DFT results

Calculations on Ga₃Zr₈Si₅Te₈ (P4̄m2) with r²SCAN yield a formation energy from the elements of -0.84 eV per atom. With r²SCAN, we obtain for Hf₂GeSeS₄ (R3m) a V/N of 24.6 Å3/atom. Calculations on Sc2Ge3Cl12 (P31m) with HSE yield a calculated direct gap Eg^dir of 3.79 eV and a calculated Eg^SOC of 3.73 eV. Calculations on 2H-AuAlO₂ (P6₃/mmc) with r²SCAN yield a D_calc of 9.55 g/cm³ and an energy of cohesion of 5.26 eV per atom. Calculations on indium orthophosphate (P2₁/c) with r²SCAN+rVV10 yield a V/N of 12.6 Å3/atom. In the lab, InPO4 (Cmcm) shows a volume of 11.75 Å³/atom (diffraction). Calculations on NbW₂Se₂S₃Cl (Pm) with HSE06+D3 yield a formation energy from the elements of -0.97 eV per atom. With r²SCAN, we obtain for Cs₃Bi₇O₉Te₃ (P6₃cm) a V/N of 32.7 Å3/atom. With r²SCAN+rVV10, we obtain for Rb₂PbBr₄ (Pbam) a G of 7 GPa and a Young's modulus E of 19 GPa. With HSE, we obtain for Sr₃ONF (P2₁/m) a calculated direct gap Eg^dir of 2.73 eV, a calculated Eg^SOC of 2.72 eV, a D_calc of 4.72 g/cm³ and a decomposition energy ΔEd (compound minus competing phases) of 11 meV atom⁻¹. Calculations on Ba₂SnWO₆ (P2₁/c) with HSE yield a calculated direct gap Eg^dir of 2.63 eV. Calculations on the (01-14) surface of Co3Ir2Zn2Ga4 (P-3m1) (no spin) with GGA-PBEsol yield a specific surface energy of 1.56 J m⁻². Calculations on the (130) surface of Ti3SiC (Cmcm) with r²SCAN (remark: on (130), next to Ti) yield a r²SCAN barrier height ΔE‡ for dissociating adsorbed H₂ of 0.11 eV and a transition-state energy ETS for dissociative adsorption of H₂ (r²SCAN) of -0.40 eV. With r²SCAN+rVV10, we obtain for AgGa₁₁O₁₂F₁₂ (C2) a V/N of 10.6 Å3/atom. Calculations on WRe₂Rh₃ (Pmma) with r²SCAN yield an rms Fermi velocity of 5.79 10⁵ m/s. With r²SCAN, we obtain for Ho₆Ni₁₃Si₃ (R3̄m) (remark: 4f moments left out) a net spin moment of 0.00 μB/atom. Calculations on Hf₂Ge₂SbTe (P4mm) with r²SCAN yield a weighted surface energy γ̄ (Wulff shape) of 0.76 J m⁻², a largest {hkl} Wulff area fraction of 47 %, an equilibrium morphology flatness of 2.27, an equilibrium crystal shape (ECS) elongation of 1, a degree of sphericity of the equilibrium crystal habit of 0.82 and an E_f of a 5 nm nanoparticle of -0.467 eV per atom.